Simulation summary

1. 2H-WSe₂: rVV10 elastic tensor component C33 56.10 GPa, elastic tensor component C44 14.51 GPa, VRH Poisson's ratio 0.230 [observed: WSe2 (2H, P63/mmc): C33 = 52.1 GPa (few layers, 300 K, Raman spectroscopy with linear chain analysis), C44 = 18.6 GPa (few layers, 300 K, Raman spectroscopy with linear chain analysis)]
2. HgMgS₂ (P3m1, no. 156), uniaxial [0001] strain of -2%: BLYP computed energy band gap 0.83 eV
3. SnPtTe₄, two-dimensional structure: r2SCAN (remark: doubtful: it includes the strain energy of another functional's geometry) E_f -0.25 eV per atom
4. MgCd₂CuO₄ (R3m, no. 160): CHGNet 0.3.0 (machine-learned potential) mean atomic volume 14.5 Å³ per atom
5. Na₃Fe₃GeO₈ (P2/m, no. 10): PBEsol (remark: doubtful) density of electronic states g(E) within roughly 0.4 eV on either side of the Fermi level 0.547 states/eV per atom, maximum local spin moment 3.670 Bohr magnetons
6. NiC₃P₄ (I4̄2m, no. 121): LDA density of electronic states g(E) within roughly 0.2 eV on either side of the Fermi level 0.034 states/eV per atom
7. CrTaO₂S₂ (Cmmm, no. 65): MACE-MPA-0 (machine-learned potential) lowest optical phonon frequency at Γ (imaginary shown as negative) 61.94 1/cm
8. GaAl₂P₃ (I4̄m2, no. 119): PBEsol bulk modulus K 86 GPa